First-principles data

YWB4 (space group Pbam) by AMSET without the carriers' screening of phonons (r2SCAN's bands fitted to HSE06's, with spin-orbit coupling) => share of polar phonons in the pure crystal's scattering of holes at 900 K 85 %, ratio of the best axis's peak power factor with holes at 900 K by AMSET to the worst axis's at that doping 22.5, peak power factor with holes at 900 K by AMSET along the best axis 175.2 μW/(cm K²), conductivity with 10¹⁹ holes per cm³ at 900 K by AMSET 377 S/cm, mobility with 10¹⁹ holes per cm³ at 900 K by AMSET 68 cm²/(V s)
La3SiTe2 (space group Fddd) by r2SCAN meta-GGA => resistivity at 300 K 34.2 μΩ cm
Tl2Ir2O7 (space group Fd-3m), (111) surface by r2SCAN meta-GGA => surface energy 1.22 J/m²
Cs2LiLa(BO3)2 (space group Pbcm) by HSE06 hybrid DFT => lattice thermal conductivity along a at 300 K by the Boltzmann equation in HSE06 0.61 W/(m K), lattice thermal conductivity along b at 300 K by the Boltzmann equation in HSE06 0.76 W/(m K), lattice thermal conductivity along c at 300 K by the Boltzmann equation in HSE06 1.02 W/(m K), free path beyond which half of the heat is carried at 300 K by the Boltzmann equation in HSE06 3.5 nm, mean lattice thermal conductivity with one isotope of each element at 300 K by the Boltzmann equation in HSE06 0.81 W/(m K), share of the heat-carrying phonons' scattering that is by four-phonon collisions at 300 K by the Boltzmann equation in HSE06 20.6 %
CrNi6In (space group P4/mmm) by r2SCAN meta-GGA => volume 11.8 Å³ per atom
TaAu3 (space group P4/nmm) by r2SCAN meta-GGA => shear modulus 23 GPa, Young's modulus 66 GPa
GaGeO3 (space group P-31m), gap: HSE06 by r2SCAN with the gap of HSE06, with independent particles => highest principal long-wave refractive index 1.90, energy of the single oscillator that stands for its dispersion 8.3 eV
ordered Zr4.5Ti0.5In (space group Pmmm) by anisotropic Eliashberg theory in PBEsol => superconducting temperature by anisotropic Eliashberg theory 5.6 K
Sc6Ir2O (space group P21/c) by r2SCAN meta-GGA => density 6.65 g/cm³, energy above competing phases 35 meV/atom, cohesive energy 5.88 eV/atom, states at Fermi level 0.72 per eV per atom
AlP (space group Cmcm) by r2SCAN meta-GGA => net moment 0.00 μB per atom
Ba3Pt2Zn2As4 (space group C2/m) by r2SCAN meta-GGA => density 7.61 g/cm³, energy above competing phases 107 meV/atom, cohesive energy 3.80 eV/atom, states at Fermi level 0.21 per eV per atom
Cu2SiS3 (space group Cmc21) by r2SCAN+rVV10 with the gap of HSE06, with independent particles => highest principal long-wave refractive index 2.73, energy of the single oscillator that stands for its dispersion 5.3 eV
Ni8AlSi2 (space group R-3c) by r2SCAN meta-GGA => width of the hyperbolic range of photon energy 0.00 eV, chroma C* 9, lightness L* 79.8, redness a* 0.00, yellowness b* 9, least plasma energy over polarisations 2.24 eV
CrFe11Si4 (space group R-3m) by Meep, on r2SCAN => wire-grid extinction ratio at 193 nm 26.0 dB, wire-grid transmittance at 193 nm 28 %
Sc3ZrO (space group P4/mmm), (111) slab by r2SCAN meta-GGA => work function 3.78 eV
fayalite (iron orthosilicate) by r2SCAN+U => bulk modulus 138 GPa [measured: bulk modulus 134 GPa (295 K, Voigt-Reuss-Hill average of measured elastic constants)]